Calculated properties

rev-vdW-DF2 predicts that a neutral F interstitial in MoSeTe [#187] (24-atom supercell) (remark: doubtful: the moment doesn't fit the electron count, so bands are partly filled on this k-mesh) has a net magnetic moment of the simulation cell (spin only) of 0.860 μ_B and a largest single-site spin moment (m_max) of 0.157 μ_B.
DFT-HSE06 predicts that hexagonal-diamond Ge(11-20) [#194] (4.1-Å-thick slab passivated with hydrogen) has a CBM depth below vacuum of 2.4 eV.
DFT-PBE predicts that Cd5HgS3Te2Se [#6] has a mixing energy relative to Cd5HgS3Te3 and Cd5HgS3Se3 in the Pm structure of 2.760 meV per atom.
PET-OMat-S+D3(BJ) (machine-learned potential) gives LaN [#225] a cell volume per atom of 18 Å³/atom. Measurements on it find a volume of 18.62 Å³/atom (diffraction).
PBE+D3(BJ) gives a nanosheet of AlVTe4 [#10] (1L) a calculated VBM–CBM gap of 0.0 eV.
optB88-vdW gives I substituting for Se (site 3 of 4) in Bi5SbSe4Te5 [P3m1] (8.33% I) a calculated widest band gap in the vicinity of the Fermi level of 0.269 eV and a calculated HOMO-LUMO energy gap ΔEHL of 0.000 eV.
DFT-PBEsol predicts that TiTa4VC4 [#12] has an E_form of -0.7 eV per atom.
optB88-vdW gives a nanosheet of ordered InSe0.5S0.5 [#160] (thickness of 4 layers) (remark: doubtful) an ionization potential of 6.3 eV.
DFT-PBEsol gives K5Sr2P3 [#139] an E_form of -0.6 eV per atom.
DFT-PBE predicts that 6R-CaGe2(11-20) (8.0 Å thick film) has a calculated VBM–CBM gap of 0.0 eV.
DFT-PBE gives C incorporated on the N sublattice (site 2 of 4) in Hf6ZrN7 [#12] (7.14% C doping) a density of states within about 0.4 eV of the Fermi energy of 0.294 states/eV per atom.
PET-OMAD-S (machine-learned potential) predicts that Ti3CN2(001) [#139] (19.1 Å thick film) has a surface formation energy of 1.3 J/m².
BLYP gives a neutral W-site vacancy in ZrW2 [#227] (in the tungsten-rich limit, using a cell of 24 atoms) (remark: doubtful: it includes the strain energy of another functional's geometry) an E_f of 2.9 eV.
DFT-PBEsol predicts that Hf2ZrC3(10-10) [#164] (8.5 Å thick film) has a vacuum work function of 3.9 eV.
DFT-PBE gives AlB2P3(11-20) [#156] (8.5 Å thick film) a CBM depth below vacuum of 4.7 eV.
DFT-PBEsol predicts that Mn2SSe [P3m1] (remark: not the ground state) has a cell volume per atom of 23 Å³/atom.
DFT (LDA) predicts that NiIr3 [Pm-3m] has an E_form of 0.1 eV per atom.
PBEsol+D3 gives a neutral Al-site vacancy in ordered Al0.75Ga0.25As [#215] (32-atom supercell) (remark: doubtful: the moment doesn't fit the electron count, so bands are partly filled on this k-mesh) a calculated widest band gap in the vicinity of the Fermi level of 0.696 eV and a calculated HOMO-LUMO energy gap ΔEHL of 0.000 eV. Experiment gives undoped Al0.75Ga0.25As (alloy, F-43m) a band gap of 2.0 eV (300 K, indirect, Schottky barrier photoresponse).
DFT-PBE predicts that C [#227] has a cell volume per atom of 6 Å³/atom. Experiment gives it a volume of 5.67 Å³/atom (293 K, diffraction).
PET-OMAD-S+D3(BJ) (machine-learned potential) gives ordered Zr0.75Ti0.25Se2 [#25] an E_form of -1.1 eV per atom.
Stillinger-Weber (force field) gives the (100) surface of Cd2ZnS3 [C2] (6.0 Å film) a surface formation energy of 1.0 J/m².
PBE+D3(BJ) predicts that a nanosheet of 3R-MoSe2 (thickness of 4 layers) has a mean nearest-neighbour (NN) spacing of 2.529 angstrom, a vertical distance between the top and bottom atoms of 22.39 angstrom and an average layer spacing d_avg of 6.348 angstrom.
rigid-ion Morse (force field) predicts that CaTiO3 [R-3] has a cell volume per atom of 12 Å³/atom. Measurements on CaTiO3 (Pnma) find a volume of 11.18 Å³/atom (diffraction).
DFT-r2SCAN gives body-centered cubic Mo(110) (6.7 Å thick film) (remark: doubtful: it includes the strain energy of another functional's geometry) a surface formation energy of 3.1 J/m². In the lab, Mo (Im-3m) shows a mean surface energy of 1.96 J/m² (solid-vapor, at the melting point).
DFT-PBEsol gives cubic InP(110) [#216] (4.2 Å thick film) a surface formation energy of 0.6 J/m². In experiments on it, the surface energy is 0.86 J/m² ((110) face, fracture surface energy).
SevenNet-0 (machine-learned potential) predicts that MgCd2Zn3O6 [#157] has a cell volume per atom of 14 Å³/atom.
PBE+D3 gives InGaS2 [R3m] a calculated VBM–CBM gap of 0.9 eV.
DFT-PBE predicts that Hf3TiO8 [P-43m] has a highest Γ-point phonon frequency of the simulation cell of 719.8 cm⁻¹.
DFT-PBE gives Al incorporated on the Si sublattice (3-fold site) in WRuSi [#157] (1/9 substitution) (remark: doubtful: it includes the strain energy of another functional's geometry) a substitutional energy of 1.1 eV.
DFT-PBEsol predicts that TiCrC2(11-20) [#166] (4.4 Å thick film) has a density of states within about 0.2 eV of the Fermi energy of 0.598 states/eV per atom.
DFT-r2SCAN predicts that a sheet of WMoO6 [Pm] (2 layers) (remark: doubtful) has a CBM depth below vacuum of 7.0 eV.
PET-OMAD-S (machine-learned potential) gives ordered Hf0.75Zr0.25 [#44] a shear modulus (VRH average) of 42.09 GPa, a Young's modulus (Voigt–Reuss–Hill average) of 110.0 GPa, a highest Γ-point phonon frequency of the simulation cell of 155.0 cm⁻¹, a mixing energy relative to Hf and Zr in the P63/mmc structure of -0.792 meV per atom, a νH of 0.307 and a longitudinal wave velocity of the polycrystalline aggregate of 3.564 km/s.